DFT (r2SCAN) predicts that hexagonal RaReH9 (space group #194) has a r2SCAN gap without the coupling of 4.61 eV.

DFT (r2SCAN) predicts that monoclinic C6H6IKO4S (space group #14) has a r2SCAN gap without the coupling of 3.94 eV.

DFT (r2SCAN) predicts that cubic TaMnCoAl (space group #216) has a r2SCAN gap without the coupling of 0.45 eV.

DFT (r2SCAN) predicts that monoclinic CsS2IO8 (space group #12) has a r2SCAN gap without the coupling of 3.07 eV.

DFT (r2SCAN) predicts that triclinic CsHgAsO4 (space group #2) has a r2SCAN gap without the coupling of 2.44 eV.

DFT (r2SCAN) predicts that orthorhombic zinc metagermanate (ZnGeO3) (space group #38) has a r2SCAN gap without the coupling of 2.03 eV.

DFT (r2SCAN) predicts that orthorhombic K2Au(IO3)5 (space group #36) has a r2SCAN gap without the coupling of 2.41 eV.

DFT (r2SCAN) predicts that monoclinic lithium orthotantalate (Li3TaO4) (space group #13) has a r2SCAN gap without the coupling of 5.03 eV. In experiments on Li3TaO4 (alloy, Fm-3m), the band gap is 4.65 eV.

DFT (r2SCAN) predicts that trigonal YSiTe3 (space group #162) has a r2SCAN gap without the coupling of 1.14 eV.

DFT (r2SCAN) gives BaSr2CdBr8 (space group P2/m) a r2SCAN gap without the coupling of 3.76 eV.

DFT (r2SCAN) predicts that triclinic C30H38S12 (space group #2) has a r2SCAN gap without the coupling of 1.60 eV.

DFT (r2SCAN) gives orthorhombic CsNa2CuO2 (space group #58) a r2SCAN gap without the coupling of 2.12 eV.

DFT (r2SCAN) predicts that CsNaGa2H8 (space group R-3) has a r2SCAN gap without the coupling of 5.55 eV.

DFT (r2SCAN) predicts that monoclinic C14H8N2O4 (space group #7) has a r2SCAN gap without the coupling of 2.90 eV.

DFT (r2SCAN) gives trigonal Mg2In2SeS4 (space group #164) a r2SCAN gap without the coupling of 0.95 eV.

DFT (r2SCAN) predicts that triclinic La2SiO4(CO3) (space group #2) has a r2SCAN gap without the coupling of 4.85 eV.